TcCd7As16 [I222]; r2SCAN+rVV10; mass density: 5.90 g/cm^3; decomposition energy ΔEd (compound minus competing phases): 125 meV per atom; E_coh: 2.73 eV/atom
Ti15S16 [Cm]; r2SCAN (remark: the magnetic order is undecided); site magnetic moment (max.): 0.23 μ_B; net magnetization: 0.00 T; magnitude of the spin polarization at the Fermi level: 0.00 %; E(lowest non-FM order) − E(FM): -2 meV per magnetic atom
LaNi2Si2O [I4/mmm]; r2SCAN; E_form: -1.27 eV/atom
ScAlP2 [I-42d]; HSE06+D3; V/N: 22.2 Å³ per atom
YTiSbO6 [P312]; r2SCAN+rVV10; E_form: -2.90 eV/atom
SnSO4 [Pnma]; HSE06; calculated smallest direct gap: 5.49 eV
GeSb [R3m]; r2SCAN; V/N: 27.5 Å³ per atom
Zn3WN4 [I-42m]; HSE06; calculated electronic band gap: 3.34 eV [measured: Zn3WN4 (Pmn21): band gap 4.0 eV (powder, diffuse reflectance)]
Sr2Si3O8 [P21/c]; r2SCAN; E_form: -3.17 eV/atom
Ta2ReAu2(001) surface [I4/mmm]; r2SCAN+rVV10; surface energy γ: 2.23 J m⁻²
YMn11Ge11O33(BO3) [P1]; HSE06 (remark: the magnetic order is undecided); magnetization M: 0.08 μB/atom
SbAsTe3 [R3c], no spin; r2SCAN+rVV10; mass density: 6.07 g/cm^3; E_coh: 2.71 eV/atom